Experiment gives RbH (Fm-3m) a band gap of 4.91 eV (powder, optical transmission). At the RS-DDH level, hexagonal RbH (P63/mmc) shows a calculated band gap Eg of 5.29 eV.

Experiment gives MgSe (zinc blende, F-43m) a band gap of 4.05 eV (300 K). According to DFT-LDA, NiAs-type MgSe (P63/mmc) has a calculated band gap Eg of 2.37 eV.

As measured, Si0.5Ge0.5 (alloy, amorphous) has an optical gap of 1.45 eV (film, hydrogenated a-Si,Ge:H, about 50 at.% Ge, glow discharge, Tauc plot). According to B1WC, orthorhombic ordered Si0.5Ge0.5 (Amm2) has a calculated band gap Eg of 1.18 eV.

At the TASK level, triclinic LaLu5WO12 (P1) shows a calculated band gap Eg of 3.62 eV.

According to SOGGA, cubic ScZrRuPt (F-43m) ((001)-plane biaxial strain: +2%, cell clamped out of plane) has a calculated band gap Eg of 0.00 eV.

According to MN15-L, monoclinic Pb2Cd2S3Te (Cm) has a calculated band gap Eg of 1.12 eV.

At the HISS+SOC level, tetragonal BaRh2GeAs (I4mm) (-1.5% (001) biaxial strain) shows a calculated band gap Eg of 0.00 eV.

At the vdW-DF3-opt2 level, triclinic Cs3RbPd2Te3Se (P1) shows a calculated band gap Eg of 0.73 eV.

At the HISS+SOC level, tetragonal Ba2Ca3Bi2O2 (P-4m2) shows a calculated band gap Eg of 0.79 eV.

According to r2SCAN0, tetragonal FrScO2 (I-42d) has a calculated band gap Eg of 5.81 eV.

According to GGA-PBEsol, trigonal Al2WO6 (P-31m) has a calculated band gap Eg of 2.43 eV.

According to HSE, HfMo3C4 (Cmmm) has a calculated band gap Eg of 0.00 eV.